Ta6FeAl2 in P-62m
functional: r²SCAN
density of states within about 0.2 eV of the Fermi energy: 0.608 states/eV per atom

Ga2InPAs2 in P3m1, biaxial ε∥ = -3%, (0001) plane
functional: PET-OMAD-S (machine-learned potential)
atomic volume: 22.6 A^3/atom

TiFeGa in I4mm, at the lattice parameters of VFeGa
functional: HSEsol
elastic-constant Debye temperature TD: 521.2 K

UPb3 in P4/mmm
functional: WC
calculated energy gap: 0.00 eV
expt.: UPb3 (Pm-3m): band gap 0 eV (a metal, no gap)

Ti2RuNi2Si5 in P4/mmm
functional: HSEsol
density of states within about 0.4 eV of the Fermi energy: 0.353 states/eV per atom

Sr2Cu2CdO2Se2 in I4/mmm, at the lattice parameters of Sr2Cu2ZnO2Se2
functional: MACE-MPA-0 (machine-learned potential)
B0: 88 GPa

ZnAc2O4 in I4/mmm, -1% biaxial strain in the (001) plane
functional: AK13
hole effective mass mh* harmonically averaged over directions: 0.755 m_e

Ba2SrZr2TiO9 in P-3m1
functional: SevenNet-0 (machine-learned potential)
B0: 156 GPa